First-principles data

LiRh (P6̄m2, No. 187) was studied in PBEsol+DMFT, where its calculated VBM–CBM gap equals 0.00 eV. In experiments on LiRh (P-6m2), the band gap is 0 eV (a metal, no gap). Within MACE-MPA-0 (machine-learned potential), ordered CaAuP₀.₅Sb₀.₅ (P3m1, No. 156) (under 4 GPa pressure) (remark: without LO-TO splitting) is found to have a highest phonon wavenumber at q = 0 (without LO–TO splitting) of 212 cm⁻¹. SrMnGe (P4/nmm, No. 129) (under uniaxial strain of +2% in the [001] direction, other dimensions fixed) was studied in AM05, where its total magnetic moment per atom equals 0.74 μB per atom. Within DFT (PBEsol), Lu₂SnN (R3̄m, No. 166) is found to have a basal-plane ρλ of 15.50 10⁻¹⁶ Ω m², a polycrystalline Poisson's ratio ν (Hill average) of 0.239, a polycrystalline longitudinal sound velocity of 4.340 km s⁻¹, a v_t (polycrystal) of 2.542 km s⁻¹ and a Debye temperature (elastic) of 317.2 K.